First-principles data

* FeCoSi (P63/mmc): MACE-MPA-0 (machine-learned potential) lowest zone-center optical phonon frequency (negative if imaginary) -136.2 cm-1
* C2H12F6N6Ti (C2/m), at 4 GPa: HSE06+D3(BJ) calculated direct gap E_g,dir 4.088 eV
* TiNi6Ge (P4/mmm): rMS-RPBEl enthalpy of formation -0.41 eV/atom
* Cs4Ca2Cl4IBr3 (Amm2), -1% uniaxial strain along [010]: DFT-LDA (remark: doubtful) direction-averaged hole mass m_h (harmonic mean) 1.721 mₑ
* bismuth trifluoride (P6_3/mmc), at 5 GPa: PET-OMAD-S (machine-learned potential) atomic volume 12.3 Å3/atom [experiment: BiF3 (Fm-3m) at ambient pressure: volume = 12.09 Å³/atom (295 K, diffraction)]
* YGa3B4O12 (R32), at 16 GPa: HSE06 hybrid DFT calculated direct gap E_g,dir 7.359 eV
* Fe7Al (I4/mmm): HSE06 hybrid DFT magnetic moment 2.33 μB per atom
* K2InGaSb2 (Cm): DFT (PBEsol) enthalpy of formation -0.32 eV/atom